Computed values

At the PBEsol level, PdPtFeCr (Pmm2, orthorhombic) shows an atomic volume of 13.4 Å³/atom.
According to PBE, Ni₂Pd₂SiGe₃ (Pm, monoclinic) (-3% equibiaxial strain in (001)) has an atomic volume of 14.4 Å³/atom.
According to RPBE, NiAl2 (Immm) (-0.8% biaxial strain in the (001) plane) has an atomic volume of 13.7 Å³/atom.
At the PBEsol level, Zn₂MgS₂Se (P3m1, trigonal) (under 2 GPa) shows an atomic volume of 20.8 Å³/atom.
At the PBEsol level, SnPbS₂ (R3̄m, rhombohedral) shows an atomic volume of 24.7 Å³/atom.
According to r2SCAN, L12 SnMg₃ has an atomic volume of 22.0 Å³/atom.
At the MACE-MPA-0 (machine-learned potential) level, Co₈Ta₃Ti (P3m1, trigonal) (+1.5% strain applied along the [0001] axis) shows an atomic volume of 12.7 Å³/atom.
As measured, CaO (Fm-3m) has a volume of 13.92 Å³/atom (298 K, diffraction). According to PBEsol+D4, rock-salt CaO has an atomic volume of 13.4 Å³/atom.